With r2SCAN, we obtain for Cu2RuSc2 (space group I4/mmm, #139) a near-Fermi-level density of states (DOS, window half-width ≈ 0.2 eV) of 0.411 states/eV per atom. With GLLB-SC, we obtain for Al2As4Ca3 (space group C2/c, #15) (ε_biax = +2.4% in the (010) plane) a computed min. direct gap of 2.447 eV. With r2SCAN, we obtain for Ti2VSi2 (space group P4/mbm) an intrinsic resistivity at 300 K of 22 micro-ohm cm. Calculations on InSi2Zr (space group P4/mmm, #123) with PET-OMAD-S (machine-learned potential) (remark: without LO-TO splitting) yield a highest-frequency Γ mode without LO–TO splitting of 262 cm-1. Calculations on Ca2I6InK (space group R3, #146) with PET-MAD-S 1.6 (machine-learned potential) yield a min. optical phonon freq. at Γ (imag. as negative) of 29.84 cm-1. Calculations on ordered In0.25Ga0.25Al0.5Sb (space group P-42m, #111) with LDA yield a volume per atom of 29 Å³/atom. With PET-OMAD-S (machine-learned potential), we obtain for Cs2GeHgSe4 (space group I-42m, #121) an incompressibility of 20 GPa. Calculations on HfTe2 (space group R-3m, #166) with optB86b-vdW yield a near-Fermi-level density of states (DOS, window half-width ≈ 0.2 eV) of 0.272 states/eV per atom and a ⟨vF⟩ of 5.002 10⁵ m/s. Calculations on Co2NbSi2 (space group I4/mmm, #139) with vdW-DF3-opt2 yield a near-Fermi-level density of states (DOS, window half-width ≈ 0.2 eV) of 0.516 states/eV per atom. Calculations on P2Rh2Sr (space group P3221, #154) with r2SCAN+rVV10 yield a ΔEf of -1.1 eV atom⁻¹. With HSE06+D3(BJ), we obtain for CuO3Si (space group Pmma, #51) (ε_biax = +0.5% in the (001) plane) (remark: not the ground state) a net magnetization of 0.2 Bohr magnetons per atom. With r2SCAN, we obtain for ordered Rb0.2Cs0.2K0.6F (space group Cm, #8) a K–neighbour distance averaged over the 6 closest atoms of 2.710 Å and a Cs–neighbour distance averaged over the 6 closest atoms of 2.912 Å. Calculations on 3R-MoS2 (space group R3m, #160) (-1.5% [11-20] uniaxial strain) with BEEF-vdW (remark: without LO-TO splitting) yield a highest-frequency Γ mode without LO–TO splitting of 456 cm-1. In experiments on unstrained MoS2 (P63/mmc), the highest zone-centre phonon is 470 cm⁻¹ (300 K, infrared reflectivity). With r2SCAN, we obtain for AlSb (space group F-43m, #216) ([110], [001] shear strain component = +0.75%) (remark: without LO-TO splitting) a highest-frequency Γ mode without LO–TO splitting of 315 cm-1. Experimentally, unstrained AlSb (F-43m) has a highest zone-centre phonon of 319 cm⁻¹ (infrared reststrahlen reflectivity). Calculations on Ag2PbSTe2 (space group Cmc21, #36) (cell parameters taken from Ag2GeSTe2) with r2SCAN yield a computed band gap Eg of 0.0 eV. With r2SCAN, we obtain for Ba2O7V2 (space group C2/m, #12) a computed band gap Eg of 3.7 eV. Experiment gives Ba2O7V2 (P-1) a band gap of 3.09 eV (powder, UV-visible absorption edge). Calculations on O6TaYZr (space group P42nm, #102) with r2SCAN yield a min. optical phonon freq. at Γ (imag. as negative) of 70.43 cm-1, a mean high-frequency relative permittivity of 4.530, a direction-averaged n(0) of 2.128 and a birefringence n∥ − n⊥ relative to the optic axis of 0.093. With PET-OMAD-S (machine-learned potential), we obtain for ordered Ta0.75Nb0.25 (space group Fm-3m, #225) an incompressibility of 169 GPa. With PET-OMat-S (machine-learned potential), we obtain for AgBr6LiSn2 (space group R3, #146) a volume per atom of 32 Å³/atom. Calculations on AlAs3Ga4N2 (space group R3m, #160) (ε_biax = +0.5% in the (0001) plane) with HSE06 yield a near-Fermi-level density of states (DOS, window half-width ≈ 0.2 eV) of 0.070 states/eV per atom, an energy difference ΔE with respect to the unstrained lattice of 0.498 meV per atom and an average in-plane stress (tensile positive) of 0.899 GPa. Calculations on CuIr2Y3 (space group P4/mmm, #123) with MACE-MPA-0 (machine-learned potential) yield a shear modulus (VRH average) of 34.72 GPa, a Young's modulus (Voigt–Reuss–Hill average) of 93.46 GPa, an elastic modulus C11 of 137.6 GPa, an elastic modulus C12 of 89.25 GPa, an elastic modulus C13 of 81.64 GPa and an elastic modulus C33 of 130.4 GPa. With PET-OMat-S+D3(BJ) (machine-learned potential), we obtain for ordered AlP0.2As0.6Sb0.2 (space group R3m, #160) an elastic modulus C44 of 32.67 GPa, an isotropic Poisson ratio (VRH) of 0.275, an empirically estimated Vickers hardness of 5.571 GPa, a longitudinal wave speed cL in a polycrystal of 5.713 km s⁻¹, a speed of sound (shear waves, polycrystal) of 3.185 km s⁻¹ and a ΘD (elastic) of 369.1 K. With HISS, we obtain for BiNbO4 (space group Cmc21, #36) a volume per atom of 14 Å³/atom. Experimentally, BiNbO4 (P-1) has a volume of 13.55 Å³/atom (diffraction). With PBEsol, we obtain for WMoIrRh (space group Pmmm) a ΔEf of -0.3 eV atom⁻¹.